DFT results

Cu$_2$Rb$_2$STe (Amm2), uniaxial [010] strain of -1.5% by PBEsol+D3(BJ) -> calculated bandgap energy 1.43 eV
Hg$_5$Mg$_2$STe$_6$ (Cm) by PBEsol -> calculated bandgap energy 0.00 eV
rock-salt potassium bromide, uniaxial [111] strain of -3% by AM05 -> calculated bandgap energy 4.50 eV; vs measured: unstrained KBr (NaCl structure, Fm-3m): band gap 7.5 eV (approximate value)
CaAuGa (Pnma), +1.8% shear strain between [001] and [100] by r²SCAN -> calculated bandgap energy 0.00 eV
Ga5Al2As4Bi3 (R3m) by HSE06 -> calculated bandgap energy 0.00 eV
Zn$_3$HgSe$_3$Te (P3m1) by HISS -> calculated bandgap energy 0.52 eV
SnPbLi$_2$ (F-43m) by sX-LDA -> calculated bandgap energy 0.00 eV
Fe2PdCo6 (C2/m) by HSE06 -> calculated bandgap energy 0.00 eV
wurtzite cadmium monosulfide, strained +3% in shear between [0001] and [11-20] by MS-B86bl -> calculated bandgap energy 1.48 eV; vs measured: unstrained CdS (P63mc): band gap 2.42 eV
HgMgBa$_2$O$_4$ (P2/m) by HSE06 -> calculated bandgap energy 3.08 eV
PtRuP (F-43m), +1% equibiaxial strain in (110) by HSE03 -> calculated bandgap energy 0.00 eV
CrAgF$_5$ (Immm), AFM, alternating (110) planes by PBEsol -> calculated bandgap energy 0.00 eV